DFT results

MgS [P4₂/mnm, tetragonal] by DFT-HSE06 → volume 23.6 Å³/atom; vs lab value: MgS (Fm-3m): volume 17.61 Å³/atom (diffraction)
LaInZnSn [Pmmm] by DFT-PBEsol → volume 24.4 Å³/atom
In₆As₅N [P31m, trigonal] by r2SCAN+D4 → volume 25.6 Å³/atom
SrAg₂PbS₄ [I4̄2m, tetragonal] by PET-MAD-S 1.6 (machine-learned potential) → volume 23.8 Å³/atom
AgTlGeH₆ [P312, trigonal] by SevenNet-l3i5 (machine-learned potential) → volume 14.0 Å³/atom
CdZn₂Se₃ [P3m1, trigonal] by PET-OMAD-S (machine-learned potential) → volume 24.2 Å³/atom
Mg₆CuZn [I4/mmm, tetragonal] by DFT-PBEsol → volume 19.3 Å³/atom
MnAg₃S₄ [I4̄2m, tetragonal] by TM → volume 21.1 Å³/atom
LaNi2P2 [I4/mmm], -1% biaxial strain in the (001) plane by AM05 → volume 14.7 Å³/atom; vs lab value: unstrained LaNi2P2 (I4/mmm): volume 15.47 Å³/atom (diffraction)
TaNb₂S₂Se₄ [P3m1, trigonal] by r2SCAN+rVV10 → volume 21.3 Å³/atom
Ru5Rh3 [Amm2] by HSEsol → volume 13.0 Å³/atom
NbMoN2 [Pnnm] by DFT-PBEsol → volume 10.2 Å³/atom